Simulation summary

Calculations on Pt3Fe5 (I4/mmm, No. 139) with BLYP yield an average DOS within approximately ±0.2 eV of the Fermi level of 0.936 states/eV per atom, a spin polarization around the Fermi energy of -63.13 % and a largest atomic spin magnetic moment of 2.758 μB.

With MS-B86bl, we obtain for IrNdP (I4_1md, No. 109) an average DOS within approximately ±0.2 eV of the Fermi level of 0.639 states/eV per atom, a spin polarization around the Fermi energy of 18.06 % and a largest atomic spin magnetic moment of 2.738 μB.

Calculations on Cr4CP3 (C2, No. 5) (external pressure of 12 GPa) with PBEsol+DMFT yield a calculated band gap of 0.00 eV.

Calculations on Hg3TeSe2 (Cmc2_1, No. 36) (under uniaxial strain of -2% in the [001] direction) with r²SCAN yield a longest Se–neighbour distance in the first coordination sphere of 2.689 Å and an average strain perpendicular to the loading direction of 0.623 %.

As measured, unstrained Ti2MgO5 (Cmcm) has a volume of 11.37 Å³/atom (diffraction). With rigid-ion Morse (force field), we obtain for karrooite (Ti2MgO5) ((010) plane strained biaxially by -1.6%) a cell volume per atom of 11.4 Å³/atom.

With PBEsol, we obtain for CrW2V5 (I4/mmm, No. 139) (external pressure of 6 GPa) an average DOS within approximately ±0.2 eV of the Fermi level of 1.063 states/eV per atom.

Calculations on ordered Ge0.375Sn0.375Si0.25 (Cm, No. 8) (under biaxial strain of +1.5% in the (001) plane, other dimensions fixed) with HSE06 yield a mean nearest-neighbor separation of 2.503 Å, a shortest center-to-vertex distance in the Si coordination polyhedron of 2.400 Å and a longest Si–neighbour distance in the first coordination sphere of 2.650 Å.

Calculations on CdZn3O4 (R-3m) (-2% biaxial strain in the (0001) plane) with r²SCAN yield a photon energy at which the absorption coefficient reaches 10 μm⁻¹ of 3.015 eV, a reflectance (589 nm) of 17.34 %, an optical constant n at 589 nm of 2.426, a 589 nm extinction coefficient of 0.045, an optical constant n at 193 nm of 2.114 and a 193 nm extinction coefficient of 0.831.

Calculations on TaHf7N4 (P3m1) (-1.6% biaxial strain in the (0001) plane) with AM05 yield an average DOS within approximately ±0.4 eV of the Fermi level of 0.589 states/eV per atom.

Experiment gives U3As4 (I-43d) a band gap of 0 eV (a metal, no gap). With HSE06, we obtain for U3As4 (I-43d, No. 220) a calculated band gap of 0.00 eV.

Calculations on NiCaO (P4_2/mmc, No. 131) with optB86b-vdW yield a calculated band gap of 0.00 eV.

With PET-MAD-S 1.6 (machine-learned potential), we obtain for SnW3 (Pm-3n, No. 223) a longitudinal sound velocity v_l (polycrystalline) of 4.769 km/s, a transverse wave speed c_T in a polycrystalline solid of 2.693 km/s and a Debye temperature from elastic constants of 348.8 K.

With PBEsol, we obtain for La2Mg2Sb2As (I4/mmm, No. 139) a bulk modulus B of 54 GPa.

With rev-vdW-DF2, we obtain for VZrS2Se2 (P-3m1, No. 164) a spin polarization around the Fermi energy of 52.25 % and a largest atomic spin magnetic moment of 1.093 μB.

With PBEsol, we obtain for CSe2 (R-3c, No. 167) (remark: doubtful: it includes the strain energy of another functional's geometry) a heat of formation of 0.83 eV atom⁻¹.

Calculations on Ba3SiCl2 (Immm) with r²SCAN yield a lattice constant a of 4.796 Å, a lattice constant b of 6.558 Å, a cell parameter along the c axis of 13.87 Å, a ρ_calc of 3.889 g/cm3 and a mean nearest-neighbor separation of 3.258 Å.